Computed values

hybrid DFT (HSE06) gives NaHSe (sodium hydrogen selenide) in P2₁/m, #11 a volume of 19.7 Å³ per atom.
DFT-PBEsol predicts that Ni₅CdAs in P4/mmm, #123 has a density of states within about 0.2 eV of the Fermi level of 0.884 states/eV per atom.
DFT (LDA) gives KCaSn₂O₆ in Cmmm, #65 a density of states within about 0.2 eV of the Fermi level of 0.638 states/eV per atom.
DFT-PBEsol predicts that Sc₅GaN₆ in C2/m, #12 ((001) biaxial strain, ε∥ = +3%, ε⊥ = 0) has a hole mass (harmonic mean over directions) of 0.397 m_e and a mean in-plane stress, positive in tension of 14.05 GPa.
OFR2 predicts that C8H10 in P21/c (at 1 GPa) (remark: doubtful) has a hole mass (harmonic mean over directions) of 5.190 m_e.
DFT (LDA) gives SnSTe in I2₁2₁2₁, #24 (remark: doubtful: it relaxed to a cell whose proportions differ from the given one's by over 8%) a calculated smallest direct gap of 0.134 eV.
hybrid DFT (HSE06) predicts that SnReS4 in C2/m (at 2 GPa) has a density of states within about 0.2 eV of the Fermi level of 0.282 states/eV per atom, a spin polarisation near the Fermi level of -8.23 % and a largest spin moment on one atom of 1.081 μB.
vdW-DF3-opt2 predicts that CO2 in Pbcn (at 2 GPa) (remark: without LO-TO splitting) has a top optical phonon of 2355 cm⁻¹. Experiment gives CO2 (alpha-CO2 (cubic), Pa-3) a highest zone-centre phonon of 2344 cm⁻¹ (film, 65 K, infrared transmission spectroscopy).
HSEsol gives Ti5Co6Cu in Immm a volume of 12.0 Å³ per atom.
MACE-MPA-0 (machine-learned potential) predicts that PtPd₂Al in Fmmm, #69 has an energy of formation of -0.67 eV per atom.
rVV10 predicts that Pt₄TiSSe₉ in P3m1, #156 (lattice fixed to that of Hf₄TiSSe₉) has a calculated smallest direct gap of 0.233 eV.
EAM (force field) gives Ni2AgAl5 in P2 a lowest optical phonon at the zone centre (negative if imaginary) of 93.05 cm⁻¹.